Calculated properties

Task: estimate the r²SCAN result for gamma2-Mn5Al8.
Answer: magnetic moment 0.28 μB per atom

Q: What does PBEsol, with independent particles give for Sc6As5Te (C2/m) (gap: HSE06, wavelength: 365, period: 100, width: 30, height: 150)?
A: The film refractive index at 365 nm is 2.91 and the imaginary refractive index k of the film at 365 nm is 2.31.

Q: What does r²SCAN give for a (112)-oriented Sc3Ni3Zn surface (Cmcm) (NM calculation)?
A: The E_vac − E_F is 3.56 eV.

Q: What does Boltzmann equation in the hybrid HSE06, with Cu's mass set to 24 give for CuCr2O4 (I4_1/amd) (temperature: 300, grain: 20, mass of: Cu, mass: 24.0) (remark: without scattering by spins)?
A: The κ_ph,b (300 K, HSE06 BTE, modified mass for one atomic species) is 10.60 W m-1 K-1, the c-axis κ_L at 300 K (HSE06, phonon BTE, one element's mass modified) is 7.66 W m-1 K-1 and the κ_l,avg (grain size 20 nm, T = 300 K, BTE/HSE06, mass of one species changed) is 3.78 W m-1 K-1.

Task: estimate the the Boltzmann equation for a metal (r2SCAN, scaled by Ziman's formula, with PBEsol's spin-orbit correction) result for RbAu3In4 (P4/mmm).
Answer: phonon contribution to the resistivity at 77 K from Ziman's formula with the r2SCAN functional and any spin-orbit coupling (SOC) correction 5.80 uOhm cm

Task: estimate the HSE06 result for MoO3 (Pbcn).
Answer: calculated smallest direct band-gap energy E_g,dir 2.69 eV, calculated E_g (with SOC) 2.68 eV and ρ 4.24 g/cm³
As measured, MoO3 (Pnma) has a density of 4.7 g/cm³ (298 K). As measured, MoO3 (orthorhombic alpha-MoO3, Pnma) has a smallest direct gap of 3.2 eV (nanostructure, diffuse reflectance spectroscopy) and a band gap of 3.2 eV.

Q: What does r²SCAN give for a (100)-oriented BaBiBS4 surface (C2/m)?
A: The E_vac − E_VBM is 5.58 eV.

Task: estimate the r2SCAN+rVV10, from the optical spectrum result for CoTe (P6_3/mmc).
Answer: plasma frequency ω_p of the free electrons 2.10 eV

Q: What does Boltzmann equation in r2SCAN+rVV10 give for Cd3MnTe4 (Pmm2)?
A: The proportion of κ_L due to wave-like phonon tunnelling at 300 K (Boltzmann equation, r2SCAN) is 2.33 % and the mean relative spectral width of the phonon modes at 300 K from Boltzmann transport theory at the r²SCAN level is 2.14 %.

Q: What does r²SCAN give for NaLa5Te8 (I-4)?
A: The bulk modulus B_0 is 46 GPa.

Task: estimate the r2SCAN+rVV10 result for Ba6ZrO8 (Fm-3m).
Answer: bulk modulus B_0 83 GPa

Task: estimate the r²SCAN result for a (110)-oriented Li2AuGa surface (F-43m).
Answer: E_vac − E_F 3.81 eV

Q: What does DD-r2SCANH with spin-orbit coupling give for Cu3TaTe3S (R3m)?
A: The DD-r2SCANH minimum direct gap minus fundamental gap is 0.72 eV.

Task: estimate the rev-vdW-DF2 result for Pt7Sb (Fm-3m).
Answer: average volume per atom 16.1 Å^3/atom

Q: What does r²SCAN give for a (111)-oriented Hf3InN surface (Pm-3m)?
A: The E_vac − E_F is 4.47 eV.

Task: estimate the r²SCAN result for SrRh2Ga2 (Fddd).
Answer: average volume per atom 20.4 Å^3/atom